First-principles data

According to HSE06, a neutral vacancy on the Al sublattice in YGaAl2 intermetallic (No. 123) (32-atom supercell) has a density of states within about 0.4 eV of the Fermi level of 0.283 states/eV per atom.
According to HSE06+D3(BJ), an Ir atom occupying a Nb lattice site in 2H-niobium disulfide (substitution level 1/8) has a substitution energy of 1.34 eV.
At the r2SCAN level, the (100) facet of NbPd7 intermetallic (No. 139) (3.9 Å thick film) shows a mean distance to the nearest neighbour of 2.598 Å, a distance between the film's outermost nuclei of 2.977 Å and a shortest distance between two atoms of 2.485 Å.
According to mBEEF, the (001) facet of SrCa2Ir intermetallic (No. 63) (9.2 Å thick film) (remark: doubtful: it includes the strain energy of another functional's geometry) has a surface energy of 0.45 J/m².
According to SOGGA11, a Pb atom occupying an Al lattice site in Y2Cu3Zn4Al intermetallic (No. 115) (substitution level 1/4) (remark: doubtful: it includes the strain energy of another functional's geometry) has a substitution energy of 0.44 eV.
According to r2SCAN+SOC, tungsten silicide (W3Si4) (No. 139) has a volume of 13.7 Å³ per atom.
At the PBEsol level, the (10-11) facet of barium bismuth oxide (BaBi2O6) (No. 162) (11.1 Å thick film) shows a surface energy of 0.67 J/m².
According to r2SCAN-L, an isolated sheet of BiTeSe4 (No. 2) (2-layer slab) (remark: doubtful: the cells may differ in a second way, such as a distortion that only some of them made, so their differences needn't come from the stated change) has a density of states within about 0.2 eV of the Fermi level of 0.522 states/eV per atom.
At the N12 level, the (100) surface of TaNbIn (I4mm) (3.5 Å film) shows a density of states within about 0.2 eV of the Fermi level of 1.592 states/eV per atom.
According to BEEF-vdW, a Sb atom occupying a Se lattice site (site 4 of 5) in Hf4S2Se5Te (No. 6) (substitution level 1/20) (remark: doubtful: it includes the strain energy of another functional's geometry) has a substitution energy of 2.65 eV.
According to LDA, a neutral vacancy on the Cd sublattice (site 1 of 2) in cadmium tin selenide (Cd4SnSe5) (No. 12) (30-atom cell, chemical potentials of the pure elements) (remark: doubtful: it includes the strain energy of another functional's geometry) has a formation energy of 1.32 eV.
At the LDA level, vanadium molybdenum boride (VMo2B2) (No. 127) (remark: doubtful: it includes the strain energy of another functional's geometry) shows a formation energy of -0.62 eV per atom.
According to GFN1-xTB (tight binding), a neutral C self-interstitial in Ge3Si7C2 (No. 156) (36-atom supercell) (remark: doubtful: the cells may differ in a second way, such as a distortion that only some of them made, so their differences needn't come from the stated change) has a density of states within about 0.4 eV of the Fermi level of 0.191 states/eV per atom.
According to BEEF-vdW, a neutral S-on-Se antisite defect (next to 2 Cu and 2 In) in InCu2Se2S (No. 9) (36-atom cell, chemical potentials of the pure elements) (remark: doubtful: it includes the strain energy of another functional's geometry) has a formation energy of -0.32 eV.
According to vdW-DF-C09, Zr substituting for Ca in Ca2IrPt3Si4 (C222) (1 in 6) has a density of states within about 0.4 eV of the Fermi level of 0.380 states/eV per atom.
According to r2SCAN, Pt4PdCu4 intermetallic (No. 139) has a density of states within about 0.4 eV of the Fermi level of 0.745 states/eV per atom.
According to HSE06, a Zn atom occupying a Fe lattice site in Al2Ir2Fe2TiZr (No. 115) (substitution level 1/8) (remark: doubtful: it includes the strain energy of another functional's geometry) has a substitution energy of 0.05 eV.
According to HSE12s, an Al atom occupying a Cu lattice site (4-fold site) in α-copper(II) orthovanadate (No. 2) (substitution level 1/6) has a theoretical widest gap near the Fermi level of 2.721 eV, a theoretical gap between filled and empty levels of 0.000 eV, a net spin moment of the cell of 4 μB and a largest spin moment on one atom of 0.824 μB. Measurements on undoped Cu3V2O8 (P-1) find a band gap of 2.18 eV (powder, diffuse reflectance).
According to PBEsol, Sb4SiSe7S (R3m) (remark: doubtful) has an electron effective mass of 0.21 electron masses.
According to MACE-MPA-0 (machine-learned potential), CuRe2Co3Si3 (Amm2) (remark: doubtful: it relaxed to a cell whose proportions differ from the given one's by over 8%) has an elastic Debye temperature of 392.1 K.
At the HSE06 level, the (001) facet of VAu8 intermetallic (No. 139) (8.0 Å thick film) (remark: not the ground state) shows a density of states within about 0.2 eV of the Fermi level of 0.318 states/eV per atom, a spin polarisation near the Fermi level of -0.47 % and a largest spin moment on one atom of 2.785 μB.
According to r2SCAN+rVV10, B19′ TiNi(001) (4.6 Å thick film) has a theoretical band gap of 0.00 eV. In the lab, bulk TiNi (martensite, P21/m) shows a band gap of 0 eV (metallic, no gap).
According to PBEsol, a Nb atom occupying a Hf lattice site (site 1 of 2) in Hf2GeSiO8 (No. 35) (substitution level 1/8) has a theoretical widest gap near the Fermi level of 1.901 eV and a theoretical gap between filled and empty levels of 0.495 eV.
At the PBEsol level, TiPdIn (P-62m) (remark: without LO-TO splitting) shows a highest zone-center phonon of 230 cm⁻¹.
At the HSE06 level, scandium nickel aluminum silicide (Sc2NiAl4Si2) (No. 139) (remark: doubtful: it includes the strain energy of another functional's geometry) shows a formation energy of -0.62 eV per atom.
At the GFN1-xTB (tight binding) level, a neutral vacancy on the Pt sublattice in cooperite (platinum(II) sulfide) (biaxial ε∥ = +1.5% on (001), 32 atoms/cell) shows a theoretical gap between filled and empty levels of 0.000 eV.
According to vdW-DF3-opt1, lead zirconium oxide (Pb2Zr3O8) (No. 12) has a theoretical band gap of 3.10 eV.
According to PBEsol, Fe3RuP4 (C2) has a volume of 11.8 Å³ per atom.
According to PBEsol, the (111) facet of nickel zinc nitride (Ni6Zn2N) (No. 225) (12.5 Å thick film) has a density of states within about 0.2 eV of the Fermi level of 0.469 states/eV per atom.
According to PBEsol+D3(BJ), the (110) surface of La8AuZn2 (C2/m) (10.0 Å film) has a work function of 2.87 eV.
According to MACE-MPA-0 (machine-learned potential), the (110) facet of VMo intermetallic (No. 129) (10.8 Å thick film) has a surface energy of 2.71 J/m².
According to PBEsol, yttrium iridium copper phosphide (Y2Ir4CuP3) (No. 115) has a density of states within about 0.4 eV of the Fermi level of 0.355 states/eV per atom.